Calculated properties

* ScCuS2 (P3m1): optB88-vdW average volume per atom 18 Å3/atom [experimental value: volume 18.40 Å³/atom (diffraction)]
* zinc-blende CdTe (F-43m): MS2 calculated smallest valence-to-conduction band gap at the same k-point 1.004 eV [experimental value: band gap 1.45 eV (bulk)]
* Sc6NiRu2Ir3 (C2/m), [010] axis strained by +3%, remaining dimensions unchanged: GGA-PBEsol calculated electronic band gap 0.0 eV
* MnRu2Al (R-3m): AM05 DOS within ~0.4 eV of EF 0.514 states/eV per atom, largest atomic spin magnetic moment 2.522 μB
* YNiSi2 (Amm2): HSE06 hybrid DFT lowest zone-center optical phonon frequency (negative if imaginary) -28.92 cm-1
* Sr3CaO4 (Cmmm): HSE06+BSE real part of the complex refractive index at 589 nm with excitonic effects 1.989
* CuIn3N2S2 (P-4m2): LAK formation energy per atom -0.4 eV/atom
* D022 VPt3 (I4/mmm), +0.75% uniaxial strain along [110]: GGA-PBEsol lowest zone-center optical phonon frequency (negative if imaginary) 117.5 cm-1
* SnZnSe2 (R3m), at 1 GPa: DFT-LDA (remark: doubtful: the gap is so narrow that the bands may be crossed or inverted) calculated smallest valence-to-conduction band gap at the same k-point 0.524 eV
* Ta2O5 (C2/m), +1% equibiaxial strain in (100): r2SCAN meta-GGA maximum distance from Ta to its first-shell neighbors 2.081 Å, lattice strain Δd/d0 of the (100) planes -0.552 %
* trirutile MgBi2O6, uniaxial strain ε = +3% along [001]: r2SCAN meta-GGA average volume per atom 13 Å3/atom
* Na7LiO4 (Imm2): HSE06 hybrid DFT calculated electronic band gap 2.5 eV
* GaAlSTe2 (Cc): GGA-PBEsol isotropic aggregate VS 1.939 km s⁻¹, Debye temperature ΘD from the average sound velocity 209.9 K
* InAl5As6 (R3): r2SCAN meta-GGA (remark: without LO-TO splitting) maximum zone-center phonon frequency (no LO-TO splitting) 359 cm-1
* HfAl2Mn3 (P4/mmm), applied [100]–[001] shear of +1.8%: r2SCAN meta-GGA (remark: without LO-TO splitting) maximum zone-center phonon frequency (no LO-TO splitting) 302 cm-1
* ZnPbP2 (I-42d), +2% equibiaxial strain in (001): r2SCAN meta-GGA lowest zone-center optical phonon frequency (negative if imaginary) 64.40 cm-1
* Ni2B (I4/mcm), -1% biaxial strain in the (001) plane: r2SCAN meta-GGA unit-cell edge length a 4.878 Å, lattice constant c 4.253 Å, D_calc 8.413 g/cm^3, avg. NN distance rNN 2.100 Å, min. B–1NN distance 2.100 Å, maximum distance from B to its first-shell neighbors 2.127 Å [experimental value: unstrained Ni2B (CuAl2 type (C16), I4/mcm): a = 4.98, c = 4.24 Å; unstrained Ni2B (I4/mcm): density 8.03 g/cm³ (X-ray)]
* CaPtSn (P4/nmm): HISS DOS within ~0.2 eV of EF 0.443 states/eV per atom
* Mn2PtGe (P4/mmm), [100] axis strained by -3.6%, remaining dimensions unchanged: HSE12 net magnetic moment μ 2.2 Bohr magnetons per atom
* ZnAl2SeTe3 (P1), [001] axis strained by -2.25%, remaining dimensions unchanged: r2SCAN meta-GGA total (electronic + ionic) dielectric constant 9
* CuAl3P2S2 (P-4m2): GGA-PBEsol bulk modulus K 89 GPa
* CsHO (Cmc21): r2SCAN+D3(BJ) average ε∞ 2.771, polarization-averaged long-wavelength refractive index 1.665
* Na3EuBi2S6 (C2/m): HSE06 hybrid DFT (remark: doubtful) calculated electronic band gap 0.8 eV
* Zr2TiTe6 (C2/m): rVV10 average volume per atom 30 Å3/atom
* V2S3 (R-3c), at 4 gigapascals: r2SCAN+rVV10 average volume per atom 15 Å3/atom
* Ta2Ti2GeSi (P4mm): HSE06 hybrid DFT calculated electronic band gap 0.0 eV
* CoNiCd2 (P4/mmm): r2SCAN meta-GGA lowest zone-center optical phonon frequency (negative if imaginary) 105.8 cm-1
* InCl2Br (C2/m), applied [010]–[001] shear of +4.5%: HSE06+D3 calculated smallest valence-to-conduction band gap at the same k-point 4.577 eV, strain energy per atom 1.596 meV/atom, shearing stress (τ) 0.217 GPa
* MgZn4Se5 (I-4): SevenNet-l3i5 (machine-learned potential) formation energy per atom -0.8 eV/atom
* TlSe-type KInS2 (I4/mcm): GGA-PBEsol second-order elastic constant C13 8.23 GPa, second-order elastic constant C33 97.44 GPa, second-order elastic constant C44 10.26 GPa, Hill-averaged Poisson ratio 0.256, polycrystalline longitudinal sound velocity 3.586 km s⁻¹, isotropic aggregate VS 2.055 km s⁻¹
* Al2BNP2 (Cm): optPBE-vdW formation energy per atom -0.7 eV/atom
* Zr3Pt4As4 (I-42m): GGA-PBEsol lowest zone-center optical phonon frequency (negative if imaginary) 81.39 cm-1, mean κ_lat (T = 300 K) 5.492 W m-1 K-1, κ_lat ⊥ c at 300 K 5.645 W m-1 K-1, c-axis lattice thermal conductivity at 300 K 5.184 W m-1 K-1, lattice thermal conductivity (κxx + κyy + κzz)/3 at 300 K with one isotope per element 5.514 W m-1 K-1